compound & symmetry & case & functional & remark & result & expt. \\
\hline
Sr$_2$CdTeO$_6$ & P2$_1$/c & - & r2SCAN & - & volume 13.7 Å³ per atom & - \\
NaPb$_2$Mg$_2$V$_3$O$_{12}$ & I4$_1$/acd & temperature: 300 & r2SCAN+U & - & share of the heat-carrying phonons' scattering that is by four-phonon collisions at 300 K by the Boltzmann equation in r2SCAN+U 18.2 %; free path beyond which half of the heat is carried at 300 K by the Boltzmann equation in r2SCAN+U 2.6 nm & - \\
HfGeO$_4$ & I4$_1$/a & - & a learned potential, at 300 K with vibrations, on a structure that the potential relaxed and DFT didn't & - & volume at 300 K with vibrations by a learned potential 10.28 Å³ per atom & volume 10.34 Å³/atom (diffraction) \\
Al$_6$As$_4$O$_{15}$ & P-1 & - & HSEsol & - & volume 12.7 Å³ per atom & - \\
Mg$_2$Sb$_3$(BF$_4$)$_4$F$_9$ & P1 & - & DD-r2SCANH with spin-orbit coupling & - & computed band gap 8.51 eV & - \\
Ti2VMoC4 & P63/mmc & (10-10) surface & r2SCAN & - & surface energy 2.31 J/m² & - \\
Li5Sr3Si4 & P-6 & - & r2SCAN+rVV10 & the magnetic order is undecided & largest atomic moment 0.10 μB; magnetisation 0.00 T; size of the spin polarisation at Fermi level 9 % & - \\
Nb3C2Se & P63/mmc & - & PBEsol & - & density 8.16 g/cm³; energy above competing phases 74 meV/atom; states at Fermi level 0.36 per eV per atom & - \\
ordered CdSb$_{0.25}$P$_{0.75}$ & Pc & temperature: 300 & r2SCAN+rVV10 & - & lattice thermal conductivity in its best direction at 300 K by the Boltzmann equation in r2SCAN 0.96 W/(m K); mean lattice thermal conductivity with one isotope of each element at 300 K by the Boltzmann equation in r2SCAN 0.85 W/(m K); share of the heat-carrying phonons' scattering that is by four-phonon collisions at 300 K by the Boltzmann equation in r2SCAN 22.2 %; free path beyond which half of the heat is carried at 300 K by the Boltzmann equation in r2SCAN 23.6 nm; lattice thermal conductivity along a at 300 K by the Boltzmann equation in r2SCAN 0.75 W/(m K); lattice thermal conductivity along b at 300 K by the Boltzmann equation in r2SCAN 0.84 W/(m K) & - \\
KAl$_8$SnBi$_2$Sb$_7$ & R3m & - & r2SCAN & - & volume 31.3 Å³ per atom & - \\
W2ReC3 & P-6m2 & - & r2SCAN & - & density 15.92 g/cm³; energy above competing phases 66 meV/atom; cohesive energy 7.79 eV/atom; states at Fermi level 0.21 per eV per atom & - \\
BeSiO3 & R-3c & - & r2SCAN & - & bulk modulus 296 GPa & - \\
Ba4Y3AgAl4O15 & P63mc & - & HSE06 & - & computed band gap 4.66 eV & - \\
WSb$_2$O$_6$ & Pc & - & r2SCAN & - & net magnetic moment 0.00 μB per atom & - \\
BiAl₂Te₄ (bismuth aluminum telluride) & P4/nnc & - & r2SCAN & - & electronic permittivity 8.73; lowest optical vibration at Γ 26 cm⁻¹; highest vibration at Γ, with the longitudinal shift 368 cm⁻¹; lowest polar vibration 37 cm⁻¹; static birefringence 1.44 & - \\
Ni$_7$Cd$_6$ & R-3m & - & a learned potential, quasi-harmonic to first order, on a structure that the potential relaxed and DFT didn't & - & thermal expansion along c at 300 K by a learned potential 16.2 10⁻⁶/K & - \\
(10-10)-oriented α-AlF$_3$ surface & R-3c & - & r2SCAN & - & surface energy 1.09 J/m² & - \\
BaAgSb & P6$_3$/mmc & temperature: 900, bands: hse06, carriers: holes, doping: 19 & strained cells' levels (r2SCAN, without spin-orbit coupling) & - & holes' deformation potential 2.8 eV & - \\
Au3ScO6 & C2/m & - & r2SCAN & - & net magnetic moment 0.00 μB per atom & - \\
Cs$_2$SnBr$_2$Cl$_4$ & I4/mmm & - & r2SCAN & - & bulk modulus 11 GPa & - \\
K$_3$V$_5$O$_{14}$ & P-1 & temperature: 300 & Boltzmann equation in r2SCAN+rVV10 & - & mean lattice thermal conductivity in r2SCAN with dispersion forces at 300 K 0.72 W/(m K); lattice thermal conductivity in its worst direction at 300 K by the Boltzmann equation in r2SCAN 0.59 W/(m K); ratio of the best direction's lattice thermal conductivity to the worst's at 300 K by the Boltzmann equation in r2SCAN 1.45; mean width of the phonons, as a share of their frequency, at 300 K by the Boltzmann equation in r2SCAN 4.74 %; share of the lattice thermal conductivity that is tunnelling between modes at 300 K by the Boltzmann equation in r2SCAN 42.25 % & - \\
Li$_2$PdH$_6$ & Fm-3m & carriers: electrons, per-atom: 0.1 & r2SCAN & - & superconducting temperature with 0.1 electrons per atom in r2SCAN 91.3 K; superconducting temperature by anisotropic theory with 0.1 electrons per atom in r2SCAN 100.2 K; electron-phonon coupling λ with 0.1 electrons per atom in r2SCAN 5.11; logarithmic mean energy of the phonons that couple with 0.1 electrons per atom in r2SCAN 15.6 meV & - \\
Ba$_3$Si$_4$H$_2$ & C2/c & - & r2SCAN & - & formation energy -0.47 eV per atom & - \\
AlAsO$_4$ & Cmmm & - & r2SCAN & - & density 5.13 g/cm³; energy above competing phases 11 meV/atom; cohesive energy 5.14 eV/atom & AlAsO4 (trigonal, P3121): density 3.25 g/cm³ (298 K) \\
Zn3WN4 & P-43m & - & HSE06 & - & volume 12.2 Å³ per atom & - \\
Ba$_3$Be$_4$Si$_4$B$_4$O$_{21}$ & Pmn2$_1$ & - & r2SCAN & - & energy above competing phases 17 meV/atom & - \\
Sc$_4$Os$_6$AlSi & P-3m1 & - & r2SCAN & - & bulk modulus 205 GPa & - \\
Fe2CoNi5 & I4/mmm & (112) surface & r2SCAN & - & surface energy 2.64 J/m² & - \\
BeAl$_2$O$_4$ & R-3 & - & r2SCAN, quasi-harmonic to first order & - & mean linear thermal expansion at 300 K by r2SCAN 1.9 10⁻⁶/K; mean linear thermal expansion from 300 to 1000 K by r2SCAN 4.0 10⁻⁶/K; mean Grüneisen parameter at 300 K by r2SCAN 0.39; thermal pressure coefficient at 300 K by r2SCAN 0.94 MPa/K & BeAl2O4 (chrysoberyl, Pnma): linear thermal expansion coefficient 6 10⁻⁶/K (principal axis 2); BeAl2O4 (olivine, Pnma): Grüneisen parameter 1.272 (298 K, ultrasonic pulse) \\
Mg$_4$RhPd & F-43m & - & r2SCAN & - & formation energy -0.47 eV per atom & - \\
ordered CsRb$_{0.5}$K$_{0.5}$HfMoN$_4$ & P2$_1$ & - & HSE06 & - & formation energy -0.76 eV per atom & - \\
RbCu$_6$As$_2$ & I4/mmm & - & r2SCAN & - & volume 17.3 Å³ per atom & - \\